Calculated properties

| compound | symmetry | case | functional | remark | result | measured |
|---|---|---|---|---|---|---|
| Pb₅C₃ | Pmm2 | - | LAK | - | D(E) averaged from about 0.2 eV below to about 0.2 eV above EF 0.239 states/eV per atom | - |
| In₂SeS | P-6m2 | - | LDA | - | electron band mass 0.07 mₑ | - |
| cubic perovskite barium germanate | - | started as Pm-3m | GGA-PBEsol | - | volume per atom 12.0 Å³ per atom | - |
| GaAlP₂ | R3m | +3.6% shear strain between [0001] and [1-100] | GLLB-SC | - | direction-averaged hole mass mh (harmonic mean) 0.325 mₑ | - |
| Sr₂TiVO₆ | P4/mmm | - | GGA-PBEsol | - | volume per atom 11.5 Å³ per atom | - |
| Rb2O6IBr | R3m | +1.5% biaxial strain in the (10-10) plane | HSE06@PBE | - | calculated bandgap energy 4.69 eV | - |
| Mg₂Br₃I | P3m1 | - | r²SCAN | doubtful: it includes the strain energy of another functional's geometry | ΔHf -1.72 eV/atom | - |
| Hf₃ZrO₈ | Amm2 | +1% uniaxial strain along [001] | MACE-MPA-0 (machine-learned potential) | - | volume per atom 11.5 Å³ per atom | - |
| InAlPSb | P3m1 | - | r²SCAN | - | volume per atom 27.5 Å³ per atom | - |
| WMo3 | P2/m | +1.2% uniaxial strain along [001] | GGA-PBEsol | - | D(E) averaged from about 0.2 eV below to about 0.2 eV above EF 0.569 states/eV per atom; average electron speed at the Fermi level 7.131 10⁵ m/s; uniaxial stress σ (positive in tension) 4.128 GPa | - |
| GeSnO₂ | P4mm | at 2 GPa | r2SCAN+rVV10 | - | volume per atom 14.7 Å³ per atom | - |
| B₅N₂As₃ | Imm2 | - | GGA-PBE | doubtful: the gap is so narrow that the bands may be crossed or inverted | calculated minimum direct band gap 0.091 eV | - |
| hcp La | P63/mmc | -1.2% uniaxial strain along [11-20] | BLYP | - | D(E) averaged from about 0.2 eV below to about 0.2 eV above EF 2.255 states/eV per atom; average electron speed at the Fermi level 2.975 10⁵ m/s; E(ε) − E(0) 0.505 meV/atom; uniaxial stress σ (positive in tension) -0.391 GPa | - |
| GeBiSbTe₄ | - | two-dimensional structure | r2SCAN+rVV10 | - | calculated bandgap energy 0.52 eV | - |
| TaMnFe | Amm2 | - | PET-OMat-S (machine-learned potential) | without LO-TO splitting | highest Γ-point phonon frequency 331 cm^-1 | - |
| B₄N₃P | Pmm2 | +2.4% uniaxial strain along [010] | GFN1-xTB (tight binding) | - | volume per atom 7.4 Å³ per atom | - |
| SbInSe₂Te | - | two-dimensional structure | GGA-PBEsol | doubtful | CBM depth below vacuum 4.95 eV | - |
| WMoSe₄ | - | two-dimensional structure, +4% biaxial strain in its plane | GGA-PBE | - | lowest optical phonon frequency at Γ (imaginary shown as negative) 92.23 cm^-1 | - |
| rutile germanium dioxide | P4₂/mnm | at 12 GPa | GGA-PBEsol | - | lattice constant a 4.341 Å; c lattice constant 2.863 Å; theoretical density 6.440 g/cm³; avg. NN distance rNN 1.867 Å; shortest center-to-vertex distance in the Ge coordination polyhedron 1.867 Å; maximum first-shell bond length around germanium 1.871 Å | GeO2 (P42/mnm) at ambient pressure: a = 4.396 Å (298 K, X-ray powder diffraction); GeO2 (α, tetragonal, P42/mnm) at ambient pressure: density = 6.239 g/cm³ (293 K) |
| SnGe₃Br₈ | P-6m2 | - | rev-vdW-DF2 | - | volume per atom 32.7 Å³ per atom | - |
| sodium molybdate | Fd-3m | - | GGA-PBE | - | ΔHf -2.14 eV/atom | formation enthalpy = -368 kcal/mol, or -2.28 eV/atom (298 K) |
| Zn3SSeTe | P3m1 | -1.5% biaxial strain in the (0001) plane, other dimensions held | GGA-PBEsol | - | calculated bandgap energy 0.34 eV | - |
| Y₂GeSiO₇ | Cm | +3% uniaxial strain along [001], other dimensions held | GGA-PBE | - | E(ε) − E(0) 6.464 meV/atom; uniaxial stress σ (positive in tension) 5.153 GPa | - |
| aluminum niobate | P-4m2 | at 10 GPa | LDA | doubtful | direction-averaged hole mass mh (harmonic mean) 1.051 mₑ | - |